Simulation summary

* rhombohedral Li2Ag4SnGe (R-3m), neutral Ag antisite on the Ge site, 32-atom cell, from the pure elements: DFT-PBEsol (remark: doubtful) defect formation enthalpy ΔHf 0.1 eV
* Mg4CdO5 (Immm): DFT-PBE atomic volume 11 Å^3/atom
* tetragonal Zn2SiO4 (I-42d), Sb at the Si position, 1 in 4: PW91 (remark: doubtful: the cell isn't fully relaxed) total magnetization of the cell 0.926 Bohr magnetons, largest atomic spin magnetic moment 0.190 Bohr magnetons
* orthorhombic TlInS2 (I222): optB86b-vdW (remark: doubtful: the gap is so narrow that the bands may be inverted) effective mass of electrons 0.34 mₑ
* ScGaAlInO6 (R3), Mg substituting for Sc, 1 in 4: r2SCAN+rVV10 substitution energy 5.0 eV
* Mg3Zn2O5, thin (100)-oriented layer, about 13 Å thick ({211} on the underlying cubic axes): DFT-PBEsol work function Φ 5.1 eV
* rhombohedral TiAlO3 (R3c): DFT (r2SCAN) DOS near EF (about ±0.4 eV) 0.458 states/eV per atom, spin polarisation near the Fermi level 99.85 %, largest atomic spin magnetic moment 0.713 Bohr magnetons
* rhombohedral GeSb2Te4 (R3m), neutral Sb antisite on the Ge site, 28-atom cell, from the pure elements: r2SCAN+rVV10 defect formation enthalpy ΔHf 0.3 eV
* corundum-type V2O3, neutral vanadium self-interstitial, 40-atom cell: DFT-PBE DOS near EF (about ±0.4 eV) 0.748 states/eV per atom, total magnetization of the cell 0.004 Bohr magnetons, largest atomic spin magnetic moment 1.142 Bohr magnetons
* MnRuP2 (Pmn21), (100) surface, 8.9 Å film: MACE-MPA-0 (machine-learned potential) specific surface energy 1.5 J/m^2
* rhombohedral Ge2Si3C3Sn2(11-20) surface (R3m), 7.3 Å film: DFT (r2SCAN) E_vac − E_CBM 4.3 eV
* orthorhombic InGaN2(010) surface (Pmc2_1), 11.7 Å film: DFT-PBEsol specific surface energy 1.6 J/m^2
* tetragonal CsAgF3 (I4/mcm): AM05 (remark: doubtful: it includes the strain energy of another functional's geometry) formation energy from the elements -1.8 eV atom⁻¹
* rhombohedral ZnSiO3 (R32), Cd at the Zn position, 1 in 8: DFT (LDA) (remark: doubtful: it includes the strain energy of another functional's geometry) substitution energy 1.7 eV
* perovskite KMgF3 (Pm-3m): DFT-PBEsol atomic volume 13 Å^3/atom; vs experiment: volume 12.67 Å³/atom (diffraction)
* TaWCN (Pmm2): PET-OMAD-S (machine-learned potential) bulk modulus B 343 GPa